## AlInO₃ [P6₃/mmc]
HSE06+D3(BJ) results
calculated band gap: 3.79 eV

## MoSe₄Te₄W₃ [P3m1], -3% (0001) biaxial strain
SCAN results
calculated band gap: 0.60 eV

## elpasolite Cl₆Cs₂LiY
PBE results
calculated band gap: 4.95 eV
experiment: band gap = 7.5 eV (estimate from optical spectroscopy)

## HgSe₃Sn [P3m1], under uniaxial strain of +3.6% in the [112̄0] direction
LDA results
calculated band gap: 0.00 eV